Task: estimate the DFT (LDA) result for ordered NiGe0.5Si0.5 (#11) (biaxially strained by +1% in the (001) plane).
Answer: DOS near EF (about ±0.4 eV) 0.270 states/eV per atom, energy relative to the unstrained structure 2.237 meV per atom and mean biaxial stress (tension positive) 2.933 GPa

Task: estimate the DFT-PBEsol result for cubic SrF2 (#225) (biaxially strained by -0.5% in the (110) plane).
Answer: lowest q = 0 optical phonon frequency ν_opt (minus sign if imaginary) 212.7 cm-1 and average ε∞ 2.291
When unstrained SrF2 (fluorite, Fm-3m) is measured, the electronic permittivity is 2.07.

Q: What does DFT-PBE give for bcc Fe (#229)?
A: The D(EF) is 1.029 states/eV per atom, the mean Fermi velocity ⟨vF⟩ is 3.834 10⁵ m/s, the spin polarisation of the electronic states near the Fermi level is 47.32 % and the largest local magnetic moment (spin contribution) is 2.289 μ_B.
Experimentally, Fe (Im-3m) has an ordered moment of 2.2 μB (for Fe, by neutron scattering).

Task: estimate the HSE06@PBE result for InS (R3m) (on the lattice of InSe).
Answer: calculated VBM–CBM gap 0.88 eV
Experiment gives unstrained InS (orthorhombic, Pnnm) a band gap of 1.9 eV.

Task: estimate the DFT-r2SCAN result for As2CO5 (#44).
Answer: calculated VBM–CBM gap 1.03 eV

Task: estimate the AM05 result for Sn2Sb2Se5 (Cm).
Answer: volume 27.7 A^3/atom

Task: estimate the revTPSS result for RuSbS (P21/c).
Answer: calculated minimum direct band gap 1.163 eV

Q: What does DFT-PBE give for MgCuO3 (#148)?
A: The theoretical density is 4.459 g/cm³, the nearest-neighbor distance averaged over all atoms is 1.961 Å, the a-axis lattice constant is 5.065 Å, the unit cell dimension c is 13.66 Å and the ⟨d⟩ from the Cu site to its 6 NNs is 1.946 Å.

Q: What does DFT (LDA) give for ordered PbZr0.5Ti0.5O3 (#160) (biaxially strained by +0.5% in the (0001) plane)?
A: The calculated VBM–CBM gap is 2.61 eV.

Task: estimate the DFT (LDA) result for CaZnO2 (#156).
Answer: a-axis lattice constant 3.461 Å, unit cell dimension c 5.375 Å, theoretical density 4.092 g/cm³, nearest-neighbor distance averaged over all atoms 2.003 Å, d_min(Zn–first shell) 1.915 Å and distance from zinc to the furthest atom in its first coordination sphere 2.056 Å

Q: What does DFT-PBE give for Fe4Ni (#12) (biaxially strained by +3% in the (100) plane)?
A: The D(EF) is 0.869 states/eV per atom, the spin polarisation of the electronic states near the Fermi level is -63.52 %, the largest local magnetic moment (spin contribution) is 2.638 μ_B, the energy relative to the unstrained structure is 8.236 meV per atom and the mean biaxial stress (tension positive) is 1.932 GPa.

Q: What does DFT-PBEsol give for simple cubic Bi (Pm-3m)?
A: The volume is 33.5 A^3/atom.
As measured, Bi (R-3m) has a volume of 34.99 Å³/atom (4 K, diffraction).